Task: estimate the r²SCAN result for Hf2Al3C4 (space group P63/mmc).
Answer: volume 11.7 Å³/atom

Q: What does r²SCAN+rVV10 give for monoclinic BiSbF8 (space group P21/m, #11)?
A: The volume is 14.3 Å³/atom.

Experimentally, NaCo(SO4)F·2H2O (P21/m) has a volume of 9.90 Å³/atom (298 K, diffraction).
Q: What does r²SCAN+U give for monoclinic NaCo(SO4)F·2H2O (space group P21/m, #11)?
A: The volume is 9.7 Å³/atom.

Task: estimate the r²SCAN result for tetragonal Be2BaN2 (space group I4/mcm, #140).
Answer: volume 13.4 Å³/atom